Simulation summary

According to LDA, BaSrAuP (F-43m) has a calculated smallest direct gap of 0.731 eV.

At the PBEsol level, half-Heusler VCoSn shows a mean electron mass of 0.40 electron masses.

According to r2SCAN, tetragonal PbTiO3 (P4mm) (+2.25% shear strain between [001] and [100]) has an energy relative to the unstrained cell of 1.079 meV/atom and a shear stress of 1.164 GPa.

At the HISS level, ScIn3GaN5 (No. 160) shows a mean electron mass of 0.21 electron masses.

At the PBEsol level, HfZrTi2N4 (No. 139) shows a density of states within about 0.2 eV of the Fermi level of 0.397 states/eV per atom, a shear modulus (Hill average) of 180.2 GPa, a Young's modulus (Hill average) of 445.4 GPa, an elastic constant C11 of 613.9 GPa, an elastic constant C12 of 112.7 GPa and an elastic constant C13 of 113.1 GPa.

According to PBEsol, SrCaSn2O6 (No. 44) (remark: doubtful) has a hole mass (harmonic mean over directions) of 1.905 m_e.

At the r2SCAN level, HgZnSeS (No. 9) (-1.2% uniaxial strain along [010]) shows an energy relative to the unstrained cell of 0.679 meV/atom and a uniaxial stress, positive in tension of -0.751 GPa.

At the LDA level, TiMo3Se2Te6 (P3m1) (-2% uniaxial strain along [1-100]) shows a calculated band gap of 0.0 eV.

At the bond-order (force field) level, SC16 GaAs (Pa-3) (+0.75% biaxial strain in the (111) plane) shows a volume of 21 Å³ per atom. In experiments on unstrained GaAs (F-43m), the volume is 22.59 Å³/atom (diffraction).

According to r2SCAN, ZnHgTe2 (No. 156) (+1.5% biaxial strain in the (11-20) plane) has a volume of 33 Å³ per atom.

At the PET-OMAD-S+D3(BJ) (machine-learned potential) level, GaBAs2 (No. 156) (+1.2% biaxial strain in the (0001) plane) shows a volume of 18 Å³ per atom.

At the PET-OMat-S (machine-learned potential) level, Hf3Ni2Ga (No. 123) shows an elastic constant C44 of 40.96 GPa, a Poisson's ratio (Hill average) of 0.367, a longitudinal speed of sound in a polycrystal of 3.848 km/s, a transverse speed of sound in a polycrystal of 1.763 km/s and an elastic Debye temperature of 230.9 K.